First-principles data

L10 NiFe (P4/mmm, No. 123), (001) biaxial strain, ε∥ = +1%, ε⊥ = 0 / DFT-PBE (remark: without LO-TO splitting) / highest optical phonon frequency at Γ: 280 cm-1
ordered Ge0.5Si0.5C (P-4m2, No. 115) / DFT-PBE (remark: without LO-TO splitting) / highest optical phonon frequency at Γ: 762 cm-1
Zn6SSe5 (P3m1, No. 156) / DFT-PBEsol (remark: without LO-TO splitting) / highest optical phonon frequency at Γ: 317 cm-1
BN (Fmm2, No. 42), ε_biax = -2.4% in the (010) plane / optB88-vdW (remark: without LO-TO splitting) / highest optical phonon frequency at Γ: 1502 cm-1; vs observed: unstrained BN (hexagonal, AA' stacking, P63/mmc): highest zone-centre phonon = 1367 cm⁻¹ (infrared spectroscopy)
AlNO4 (P3_121, No. 152) / MACE-MPA-0+D3(BJ) (machine-learned potential) (remark: without LO-TO splitting) / highest optical phonon frequency at Γ: 986 cm-1
RbNaPb2Cl6 (P4/mmm, No. 123) / MACE-MPA-0 (machine-learned potential) (remark: without LO-TO splitting) / highest optical phonon frequency at Γ: 264 cm-1
ordered W0.75Mo0.25O3 (P4, No. 75), ε_biax = +0.75% in the (001) plane / MACE-MPA-0 (machine-learned potential) (remark: without LO-TO splitting) / highest optical phonon frequency at Γ: 1022 cm-1
PtNiSi (F-43m, No. 216) / DFT-PBEsol (remark: without LO-TO splitting) / highest optical phonon frequency at Γ: 281 cm-1
Zr2HfS6 (P-3m1, No. 164) / DFT-r2SCAN (remark: without LO-TO splitting) / highest optical phonon frequency at Γ: 288 cm-1
SrAl2SnO6 (Imm2, No. 44) / MACE-MPA-0 (machine-learned potential) (remark: without LO-TO splitting) / highest optical phonon frequency at Γ: 751 cm-1
PbSe, 2D form, biaxial in-plane strain ε = -1% / GFN1-xTB (tight binding) (remark: without LO-TO splitting) / highest optical phonon frequency at Γ: 199 cm-1
Li2O (Fm-3m, No. 225) / PBE+D3 (remark: without LO-TO splitting) / highest optical phonon frequency at Γ: 551 cm-1; vs observed: highest zone-centre phonon = 520 cm⁻¹ (antifluorite, powder, Raman spectroscopy)
CoN2 (P-3m1, No. 164), fixed CoO2 cell / vdW-DF-cx (remark: without LO-TO splitting) / highest optical phonon frequency at Γ: 484 cm-1
Cu2InGaO4 (P-3m1) / DFT-PBEsol (remark: without LO-TO splitting) / highest optical phonon frequency at Γ: 724 cm-1
TaS2, sheet, +1% biaxial strain in its plane / DFT-PBE (remark: without LO-TO splitting) / highest optical phonon frequency at Γ: 383 cm-1
ordered HfGa0.5Al0.5 (Cmmm, No. 65) / PET-OMAD-S (machine-learned potential) (remark: without LO-TO splitting) / highest optical phonon frequency at Γ: 315 cm-1
Al4P2AsSb (Pmm2, No. 25) / DFT-PBE (remark: without LO-TO splitting) / highest optical phonon frequency at Γ: 388 cm-1
NaLiHg (P-6m2, No. 187), fixed NaAuHg cell / SevenNet-0 (machine-learned potential) (remark: without LO-TO splitting) / highest optical phonon frequency at Γ: 279 cm-1
rock-salt LaAs (Fm-3m), -0.5% uniaxial strain along [111] / DFT-PBEsol (remark: without LO-TO splitting) / highest optical phonon frequency at Γ: 131 cm-1
PdPtNi2 (Cmmm, No. 65) / MACE-MPA-0 (machine-learned potential) (remark: without LO-TO splitting) / highest optical phonon frequency at Γ: 246 cm-1
TaNb3N4 (P3m1) / PET-OMAD-S (machine-learned potential) (remark: without LO-TO splitting) / highest optical phonon frequency at Γ: 612 cm-1
Li2TaSbO6 (R-3, No. 148) / DFT-PBE (remark: without LO-TO splitting) / highest optical phonon frequency at Γ: 823 cm-1
ThAu2 (P6/mmm), at 4.5 GPa / SevenNet-0 (machine-learned potential) (remark: without LO-TO splitting) / highest optical phonon frequency at Γ: 129 cm-1
Pt2PdNiSi4 (Pm, No. 6) / MACE-MPA-0 (machine-learned potential) (remark: without LO-TO splitting) / highest optical phonon frequency at Γ: 392 cm-1
ordered AlP0.2As0.8 (R3m, No. 160) / DFT-PBEsol (remark: without LO-TO splitting) / highest optical phonon frequency at Γ: 434 cm-1
ordered Cd0.5Hg0.5Cl2 (C2/m, No. 12) / BLYP+D3 (remark: without LO-TO splitting) / highest optical phonon frequency at Γ: 242 cm-1
Ru, ε_biax = +1% in the (0001) plane / EAM (force field) (remark: without LO-TO splitting) / highest optical phonon frequency at Γ: 334 cm-1
ordered In0.5Ga0.5P (P3m1, No. 156), ε_biax = -1.5% in the (0001) plane / DFT-PBEsol (remark: without LO-TO splitting) / highest optical phonon frequency at Γ: 372 cm-1; vs observed: unstrained In0.5Ga0.5P (alloy, F-43m): highest zone-centre phonon = 372 cm⁻¹ (infrared transmission)
γ′-Fe4C / MACE-MPA-0 (machine-learned potential) (remark: without LO-TO splitting) / highest optical phonon frequency at Γ: 641 cm-1
SrCaPI (Pmm2) / MACE-MPA-0 (machine-learned potential) (remark: without LO-TO splitting) / highest optical phonon frequency at Γ: 285 cm-1
alpha-BiB3O6 (C2), +1.5% biaxial strain in the (100) plane / PET-MAD-S 1.6 (machine-learned potential) (remark: doubtful: it relaxed to a cell whose proportions differ from the given one's by over 8%; without LO-TO splitting) / highest optical phonon frequency at Γ: 1434 cm-1; vs observed: unstrained BiB3O6 (C2): highest zone-centre phonon = 1484 cm⁻¹ (single crystal, 300 K, polarized infrared reflectivity)
ScBN2 (P3m1, No. 156) / MACE-MPA-0 (machine-learned potential) (remark: without LO-TO splitting) / highest optical phonon frequency at Γ: 1176 cm-1